Computed values

- Ag1 Zn11 Zr1 [C2/m, monoclinic]: r2SCAN meta-GGA modulus of rigidity 60.6 GPa, tensile modulus 153 GPa, Poisson ratio (ν) 0.26, crystallographic density D$_{x}$ 7.85 g/cc, B 107 GPa, universal elastic anisotropy index 0.25
- As1 P1 Pt1 [P2$_{1}$/c, monoclinic]: r2SCAN meta-GGA modulus of rigidity 98.2 GPa, tensile modulus 245 GPa, Poisson ratio (ν) 0.25, crystallographic density D$_{x}$ 9.61 g/cc, B 162 GPa, universal elastic anisotropy index 0.65
- Al1 Ca1 Pt1 Sr1 [R3m, rhombohedral]: r2SCAN+rVV10 modulus of rigidity 7.1 GPa, tensile modulus 19.7 GPa, Poisson ratio (ν) 0.39, crystallographic density D$_{x}$ 4.65 g/cc, B 25.7 GPa, universal elastic anisotropy index 2.0
- B2 YbZn: r2SCAN meta-GGA modulus of rigidity 32.6 GPa, tensile modulus 80.0 GPa, Poisson ratio (ν) 0.23, crystallographic density D$_{x}$ 8.89 g/cc, B 49.1 GPa, universal elastic anisotropy index 0.79
- Ir5 O15 Sr6 [R32, rhombohedral]: r2SCAN meta-GGA modulus of rigidity 41.2 GPa, tensile modulus 109 GPa, Poisson ratio (ν) 0.33, crystallographic density D$_{x}$ 8.04 g/cc, B 100 GPa, universal elastic anisotropy index 0.94
- Al1 Mg1 S4 Sc1 [Imma, orthorhombic]: r2SCAN meta-GGA modulus of rigidity 41.8 GPa, tensile modulus 108 GPa, Poisson ratio (ν) 0.29, crystallographic density D$_{x}$ 2.66 g/cc, B 85.2 GPa, universal elastic anisotropy index 0.29
- B2 Ga2 O7 Sr1 [Cmcm, orthorhombic]: r2SCAN meta-GGA modulus of rigidity 39.2 GPa, tensile modulus 103 GPa, Poisson ratio (ν) 0.31, crystallographic density D$_{x}$ 4.29 g/cc, B 89.4 GPa, universal elastic anisotropy index 1.6
- Sc4Co2NiGa [R-3m]: r2SCAN meta-GGA modulus of rigidity 63.8 GPa, tensile modulus 157 GPa, Poisson ratio (ν) 0.23, crystallographic density D$_{x}$ 5.35 g/cc, B 98.2 GPa, universal elastic anisotropy index 0.18
- Sr2MgRh4P3 [P-4m2]: r2SCAN meta-GGA modulus of rigidity 55.0 GPa, tensile modulus 144 GPa, Poisson ratio (ν) 0.31, crystallographic density D$_{x}$ 6.76 g/cc, B 127 GPa, universal elastic anisotropy index 0.18
- Ga1 Mg1 Sc1 [P6$_{3}$/mmc, hexagonal]: r2SCAN meta-GGA modulus of rigidity 49.8 GPa, tensile modulus 121 GPa, Poisson ratio (ν) 0.21, crystallographic density D$_{x}$ 4.01 g/cc, B 69.6 GPa, universal elastic anisotropy index 0.18
- Pd1 Sn1 U1 [P6$_{3}$/mmc, hexagonal]: r2SCAN meta-GGA modulus of rigidity 53.7 GPa, tensile modulus 139 GPa, Poisson ratio (ν) 0.29, crystallographic density D$_{x}$ 12.3 g/cc, B 109 GPa, universal elastic anisotropy index 0.07
- Ag1 La2 [I4/mmm, tetragonal]: r2SCAN meta-GGA modulus of rigidity 19.6 GPa, tensile modulus 49.9 GPa, Poisson ratio (ν) 0.27, crystallographic density D$_{x}$ 6.77 g/cc, B 36.8 GPa, universal elastic anisotropy index 0.29
- Sb1 Te2 Ti2 [R$\bar{3}$m, rhombohedral]: r2SCAN+rVV10 modulus of rigidity 24.2 GPa, tensile modulus 60.7 GPa, Poisson ratio (ν) 0.25, crystallographic density D$_{x}$ 6.22 g/cc, B 39.3 GPa, universal elastic anisotropy index 1.1
- C15 TiFe$_{2}$ [Fd$\bar{3}$m, cubic]: r2SCAN meta-GGA modulus of rigidity 90.6 GPa, tensile modulus 225 GPa, Poisson ratio (ν) 0.24, crystallographic density D$_{x}$ 6.66 g/cc, B 146 GPa, universal elastic anisotropy index 0.20; vs experiment: TiFe2 (P63/mmc): bulk modulus = 193 GPa (powder, energy-dispersive XRD in diamond anvil cell)
- Ce1 La3 Rb4 Se8 [R$\bar{3}$m, rhombohedral]: r2SCAN+rVV10 modulus of rigidity 21.4 GPa, tensile modulus 53.7 GPa, Poisson ratio (ν) 0.26, crystallographic density D$_{x}$ 4.75 g/cc, B 36.3 GPa, universal elastic anisotropy index 0.72
- ordered Mg$_{0.7}$Zn$_{0.3}$ [C2/m, monoclinic]: r2SCAN meta-GGA modulus of rigidity 16.7 GPa, tensile modulus 44.7 GPa, Poisson ratio (ν) 0.34, crystallographic density D$_{x}$ 3.12 g/cc, B 46.3 GPa, universal elastic anisotropy index 2.8; vs experiment: Mg0.7Zn0.3 (amorphous): Young's modulus = 35 GPa (metallic glass), density = 2.92 g/cm³
- Y4Rh9Ge5 [R-3m]: r2SCAN meta-GGA modulus of rigidity 79.3 GPa, tensile modulus 205 GPa, Poisson ratio (ν) 0.29, crystallographic density D$_{x}$ 8.93 g/cc, B 165 GPa, universal elastic anisotropy index 0.22
- ordered GaSb$_{0.75}$As$_{0.25}$ [I$\bar{4}$2m, tetragonal]: r2SCAN+rVV10 modulus of rigidity 37.4 GPa, tensile modulus 93.0 GPa, Poisson ratio (ν) 0.24, crystallographic density D$_{x}$ 5.56 g/cc, B 59.8 GPa, universal elastic anisotropy index 0.43
- Ga4SnS7 [Pmn21]: r2SCAN meta-GGA modulus of rigidity 19.8 GPa, tensile modulus 47.7 GPa, Poisson ratio (ν) 0.20, crystallographic density D$_{x}$ 3.62 g/cc, B 26.5 GPa, universal elastic anisotropy index 0.39; vs experiment: Ga4SnS7 (monoclinic, Pc): density = 3.757 g/cm³ (calculated from X-ray cell)
- Ba2Ag2HfSe5 [C2/m]: r2SCAN+rVV10 modulus of rigidity 25.3 GPa, tensile modulus 66.2 GPa, Poisson ratio (ν) 0.31, crystallographic density D$_{x}$ 6.71 g/cc, B 56.8 GPa, universal elastic anisotropy index 1.2
- Ce1 P2 S6 Tl1 [P2$_{1}$/c, monoclinic]: r2SCAN meta-GGA modulus of rigidity 11.7 GPa, tensile modulus 30.6 GPa, Poisson ratio (ν) 0.31, crystallographic density D$_{x}$ 4.04 g/cc, B 25.5 GPa, universal elastic anisotropy index 1.4
- SrScGe [P4/nmm]: r2SCAN meta-GGA modulus of rigidity 32.8 GPa, tensile modulus 79.3 GPa, Poisson ratio (ν) 0.21, crystallographic density D$_{x}$ 4.13 g/cc, B 45.2 GPa, universal elastic anisotropy index 0.10
- CuMnGaO4 [P4122]: r2SCAN+U modulus of rigidity 65.6 GPa, tensile modulus 175 GPa, Poisson ratio (ν) 0.34, crystallographic density D$_{x}$ 5.81 g/cc, B 178 GPa, universal elastic anisotropy index 0.41
- Co1 La3 S7 Si1 [P6$_{3}$, hexagonal]: r2SCAN meta-GGA modulus of rigidity 33.1 GPa, tensile modulus 85.4 GPa, Poisson ratio (ν) 0.29, crystallographic density D$_{x}$ 4.54 g/cc, B 67.2 GPa, universal elastic anisotropy index 0.07
- C$_{20}$H$_{16}$N$_{2}$O$_{8}$ [P$\bar{1}$, triclinic]: r2SCAN+rVV10 modulus of rigidity 6.3 GPa, tensile modulus 16.4 GPa, Poisson ratio (ν) 0.31, crystallographic density D$_{x}$ 1.59 g/cc, B 13.9 GPa, universal elastic anisotropy index 3.8
- Ag2 Au1 In1 Sc4 [R$\bar{3}$m, rhombohedral]: r2SCAN meta-GGA modulus of rigidity 34.5 GPa, tensile modulus 92.0 GPa, Poisson ratio (ν) 0.33, crystallographic density D$_{x}$ 7.21 g/cc, B 91.5 GPa, universal elastic anisotropy index 1.4
- Ni3 Sn4 [R$\bar{3}$m, rhombohedral]: r2SCAN meta-GGA modulus of rigidity 54.3 GPa, tensile modulus 140 GPa, Poisson ratio (ν) 0.29, crystallographic density D$_{x}$ 8.48 g/cc, B 112 GPa, universal elastic anisotropy index 0.26; vs experiment: Ni3 Sn4 (C2/m): shear modulus = 50 GPa (293 K, from Young's modulus and Poisson's ratio measured in compression), Poisson's ratio = 0.33 (static compression test), density = 8.65 g/cm³ (298 K); Ni3 Sn4 (monoclinic, C2/m): Young's modulus = 133.3 GPa
- As1 Ba1 Se3 [P2$_{1}$/c, monoclinic]: r2SCAN+rVV10 modulus of rigidity 11.5 GPa, tensile modulus 30.4 GPa, Poisson ratio (ν) 0.32, crystallographic density D$_{x}$ 4.96 g/cc, B 27.4 GPa, universal elastic anisotropy index 1.4
- Ca8 La1 [I4/mmm, tetragonal]: r2SCAN meta-GGA modulus of rigidity 9.5 GPa, tensile modulus 24.4 GPa, Poisson ratio (ν) 0.28, crystallographic density D$_{x}$ 1.98 g/cc, B 18.6 GPa, universal elastic anisotropy index 4.5
- Ba1 Ir1 Si1 [Cmce, orthorhombic]: r2SCAN meta-GGA modulus of rigidity 25.2 GPa, tensile modulus 68.2 GPa, Poisson ratio (ν) 0.35, crystallographic density D$_{x}$ 7.51 g/cc, B 67.5 GPa, universal elastic anisotropy index 3.4
- ZnMo2O7 [P21]: r2SCAN meta-GGA modulus of rigidity 14.7 GPa, tensile modulus 33.3 GPa, Poisson ratio (ν) 0.13, crystallographic density D$_{x}$ 3.39 g/cc, B 13.0 GPa, universal elastic anisotropy index 2.1
- Ca1 Ga2 Ge2 Sr2 [Immm, orthorhombic]: r2SCAN meta-GGA modulus of rigidity 32.2 GPa, tensile modulus 78.4 GPa, Poisson ratio (ν) 0.22, crystallographic density D$_{x}$ 4.48 g/cc, B 45.5 GPa, universal elastic anisotropy index 0.43